First-principles data

1. Ag₄TiGeSe₂Te₄ (Cm), fixed Ag₄SiGeSe₂Te₄ cell: HSE06 calculated Eg^dir 1.026 eV
2. SrSc₂HfO₆ (R-3): LDA hole effective mass mh* harmonically averaged over directions 2.742 m_e
3. CoVO4 (Cmmm), -1% biaxial strain in the (100) plane: MS2 density of electronic states g(E) within roughly 0.2 eV on either side of the Fermi level 0.282 states/eV per atom
4. InGaS₃ (Cmc2₁): rev-vdW-DF2 average electron effective mass 0.19 m_e
5. Ge₂SnS₂Te (P-3m1): PBEsol calculated Eg 0.00 eV
6. TiTa₄Fe₅ (P4/mmm), under biaxial strain of +1.2% in the (001) plane: PBEsol+DMFT calculated Eg 0.00 eV
7. FeCo₄Ni (P6/mmm), fixed FeCo₄Pt cell: HISS density of electronic states g(E) within roughly 0.2 eV on either side of the Fermi level 0.309 states/eV per atom, spin polarisation near the Fermi level -42.11 %, maximum local spin moment 3.215 μB
8. C10H10Br4N2Pt (C2/m): RS-DDH+SOC calculated Eg^dir 2.367 eV
9. FeSn (P6/mmm), fixed FeGe cell: PBEsol+DMFT largest paramagnetic-state d-shell local moment at long times 0.871 μB, largest unscreened (instantaneous) d-shell local moment 1.784 μB, quasiparticle mass enhancement 2.297
10. TiSeS4 (P2/m), on the lattice of ZrSeS4: DD-RSH-CAM calculated Eg^dir 1.042 eV
11. U3O8 (Cmmm), +2.25% biaxial strain in the (010) plane, other dimensions held: HSE06 total magnetic moment per atom 0.18 μB/atom
12. WO3 (Pm-3m), at 5 GPa: HSE06 calculated Eg 1.73 eV [measured: WO3 (phase not stated) at ambient pressure: band gap 2.6 eV (direct)]
13. SnPbAs2 (R3m), +1.2% shear strain between [11-20] and [1-100]: rMS-RPBEl density of electronic states g(E) within roughly 0.2 eV on either side of the Fermi level 0.455 states/eV per atom, Fermi velocity averaged over the Fermi surface 7.893 10⁵ m/s
14. AgAlIBr₃ (P1): SCAN+rVV10 average electron effective mass 0.37 m_e
15. PbCdSTe (I-4m2): SevenNet-l3i5 (machine-learned potential) (remark: without LO-TO splitting) highest phonon wavenumber at q = 0 (without LO–TO splitting) 174 1/cm
16. Np (P4/nmm), +3% biaxial strain in the (001) plane: HSE06 volume 18.3 Å^3/atom [measured: unstrained Np (Pnma): volume 19.22 Å³/atom (diffraction)]
17. Al₅Te₆ (C2/m), fixed In₅Te₆ cell: optB88-vdW density of electronic states g(E) within roughly 0.4 eV on either side of the Fermi level 0.315 states/eV per atom
18. CuAg₃C₄N₄S₄ (P1): PBEsol volume 16.9 Å^3/atom
19. 4H-Ag (P6₃/mmc), ε_[0001] = -2%, uniaxial: AM05 density of electronic states g(E) within roughly 0.2 eV on either side of the Fermi level 0.279 states/eV per atom, Fermi velocity averaged over the Fermi surface 13.46 10⁵ m/s
20. A-type La₂O₃, [1-100], [0001] shear strain component = +3%: r²SCAN+SOC (remark: doubtful) hole effective mass mh* harmonically averaged over directions 1.626 m_e
21. Au2ZnSiSe4 (Pmn21): r2SCAN lattice parameter a 7.808 angstrom, length of lattice vector b 7.446 angstrom, unit-cell edge length c 6.725 angstrom, theoretical density 6.823 g cm⁻³, average nearest-neighbor distance 2.361 angstrom, minimum distance from Zn to its nearest neighbors 2.430 angstrom
22. BaNi₄O₇ (P6₃/m): TM density of electronic states g(E) within roughly 0.4 eV on either side of the Fermi level 0.345 states/eV per atom, spin polarisation near the Fermi level -77.30 %, maximum local spin moment 1.548 μB
23. InBi (P4/nmm), +1.6% biaxial strain in the (110) plane: HSE12 (remark: doubtful: the k-mesh, or the interpolation on it, may be too coarse) density of electronic states g(E) within roughly 0.2 eV on either side of the Fermi level 0.106 states/eV per atom
24. MgSc₂SnO (P4/mmm): r2SCAN volume 19.4 Å^3/atom
25. CsCoS2 (Immm): r2SCAN density of electronic states g(E) within roughly 0.2 eV on either side of the Fermi level 0.416 states/eV per atom, spin polarisation near the Fermi level 58.77 %, maximum local spin moment 2.465 μB
26. L1₂-ordered Pt₃Ag: M11-L (remark: doubtful: the k-mesh, or the interpolation on it, may be too coarse) density of electronic states g(E) within roughly 0.2 eV on either side of the Fermi level 0.819 states/eV per atom
27. U₃Si₂C₂ (I4/mmm): PBEsol+SOC calculated Eg 0.00 eV
28. Mn₇Ru (I4/mmm): r2SCAN (remark: not the ground state; doubtful) theoretical density 9.249 g cm⁻³, average nearest-neighbor distance 2.445 angstrom, lattice parameter a 3.521 angstrom, unit-cell edge length c 14.07 angstrom, mean first-shell distance ⟨R⟩ for the Mn site 2.528 angstrom
29. Pt5Ni3 (Cmmm), no spin: PBEsol calculated Eg 0.00 eV
30. Cu₃Ag (Pmmn): HSE06 volume 13.5 Å^3/atom
31. Ga2B2As3Sb (P3m1), -1% biaxial strain in the (10-10) plane: r2SCAN density of electronic states g(E) within roughly 0.2 eV on either side of the Fermi level 0.135 states/eV per atom, E_strain 2.118 meV atom⁻¹, average in-plane normal stress (+ tensile, − compressive) -1.896 GPa
32. KCeRu₂O₆ (P4/mmm): SevenNet-l3i5 (machine-learned potential) Voigt–Reuss–Hill shear modulus 51.86 GPa, Hill Young's modulus EH 142.8 GPa, elastic tensor component C11 290.3 GPa, elastic tensor component C12 104.1 GPa, elastic tensor component C13 164.4 GPa, elastic tensor component C33 320.6 GPa